Formula	Space group	Case	Functional	Remark	Result	measured
tetragonal Cs2ZrClBr5	I4mm	-	TPSSh	-	volume 39.4 Å³/atom	-
tetragonal V4Co5Sb5	I-4	-	r²SCAN	doubtful	electron effective mass 1.20 m_e	-
B2 InY	Pm-3m	-	rev-vdW-DF2	-	volume 26.0 Å³/atom	volume = 27.65 Å³/atom (diffraction)
triclinic scandium thiophosphate	P-1	ε_biax = -0.75% in the (001) plane	rev-vdW-DF2	-	theoretical smallest direct gap 1.714 eV	-
YRh2P2	P4/nmm	+2% uniaxial strain along [001]	r²SCAN	-	volume 16.0 Å³/atom	-
Ti3NbCu2	P4/mmm	-	GGA-PBEsol	-	density of states within about 0.2 eV of the Fermi level 1.476 states/eV per atom; elastic constant C11 148.0 GPa; elastic constant C12 152.6 GPa; elastic constant C13 129.9 GPa; elastic constant C33 134.6 GPa; elastic constant C44 61.68 GPa	-
tetragonal ordered ScIn0.8Ga0.2	P4/mmm	-	r²SCAN	-	lattice constant a 3.207 Å; lattice constant c 21.03 Å; density 5.786 g/cm³; mean distance to the nearest neighbour 3.067 Å	-
trigonal Ta2CSeTe	P3m1	-	r2SCAN+rVV10	-	volume 18.5 Å³/atom	-
CsDyO2	R-3m	-	r²SCAN	-	formation energy -2.81 eV/atom	-
tetragonal Ge2Sn3ZnO6	P4mm	at 2 GPa	r2SCAN+rVV10	-	theoretical smallest direct gap 1.318 eV	-
Pd5Ag	C2/m	-1% biaxial strain in the (001) plane	GGA-PBEsol	-	theoretical band gap 0.00 eV	-
orthorhombic Hf3PdO	Cmcm	-	HSE	-	theoretical band gap 0.00 eV	-
cubic Co7Cu	Fm-3m	-	r²SCAN	-	density of states within about 0.2 eV of the Fermi level 0.890 states/eV per atom; spin polarisation near the Fermi level -68.80 %; elastic constant C11 199.2 GPa; elastic constant C12 203.1 GPa; elastic constant C44 143.4 GPa; largest spin moment on one atom 1.892 μB	-
ScIn3S6	R-3	-	r²SCAN	-	volume 22.0 Å³/atom	-
orthorhombic copper germanium telluride	Imm2	-	GGA-PBEsol	-	density of states within about 0.2 eV of the Fermi level 0.176 states/eV per atom	-
orthorhombic C2N2Se2	P212121	-	optB88-vdW	-	theoretical band gap 2.12 eV	-
rhombohedral In5Ga3N4As4	R3m	-	PET-MAD-S 1.6 (machine-learned potential)	-	volume 19.6 Å³/atom	-
monoclinic C4H3N3	Pc	at 6 GPa	RS-DDH	-	theoretical smallest direct gap 6.566 eV	-
orthorhombic In2Ga3AlAs6	C222	ε_biax = +3% in the (001) plane	r²SCAN	-	volume 25.3 Å³/atom	-
Ba2GeTe3	P-3m1	on the lattice of Ba2SnTe3	LDA	-	shear modulus (Hill average) 20.36 GPa; Young's modulus (Hill average) 51.30 GPa; elastic constant C11 59.42 GPa; elastic constant C12 16.01 GPa; elastic constant C13 28.35 GPa	-
tetragonal Au8Ag	I4/mmm	-	SCAN+rVV10	-	theoretical band gap 0.00 eV	-
trigonal NaCuCdS2	P3m1	at 6 GPa	r²SCAN	doubtful	hole mass (harmonic mean over directions) 0.389 m_e	-
tetragonal HgAl8	I4/mmm	-	PET-MAD-S 1.6 (machine-learned potential)	-	bulk modulus 81 GPa	-
tetragonal K2NaLaF6	I4/m	ε_biax = -1.5% in the (001) plane	HSE06+BSE	doubtful	binding energy of the lowest direct exciton 2.801 eV; energy of the lowest bright exciton 6.513 eV; refractive index at 589 nm with excitons 1.482	-
tetragonal Mg2SnTe4	I-42m	-	WC	doubtful: the differences between the cells may be largely numerical noise or rounding	shear modulus (Hill average) 9.83 GPa; Young's modulus (Hill average) 26.04 GPa; elastic constant C11 30.97 GPa; elastic constant C12 16.96 GPa; elastic constant C13 24.06 GPa; elastic constant C33 37.82 GPa	-
Cr2TaZrC4	P2/m	-	PBEsol+SOC	not the ground state	density of states within about 0.2 eV of the Fermi level 0.596 states/eV per atom; largest spin moment on one atom 1.968 μB; largest orbital moment on one atom, in size 0.006 μB	-
post-perovskite magnesium metagermanate	Cmcm	ε_biax = +0.5% in the (001) plane	GGA-PBEsol	-	electron effective mass 0.27 m_e	-
cubic TiCoCu4	F-43m	-	GGA-PBEsol	-	theoretical band gap 0.00 eV	-
trigonal Al3As2Sb	P-3m1	-	r²SCAN	-	density 4.894 g/cm³; mean distance to the nearest neighbour 2.653 Å; lattice constant a 3.766 Å; lattice constant c 9.736 Å; mean distance from the Al site to its 6 nearest neighbours 2.719 Å	-
tetragonal MnCo4Fe4	I4/mmm	-	r²SCAN	doubtful: it relaxed to a cell whose proportions differ from the given one's by over 8%	lowest optical phonon at the zone centre (negative if imaginary) 47.34 cm⁻¹	-
Sr2FeWSe6	Fm-3m	-	LDA (VWN)	-	magnetic moment 0.37 μB/atom	-
orthorhombic Fe3Zn	Immm	-	vdW-DF-cx	-	volume 11.5 Å³/atom	-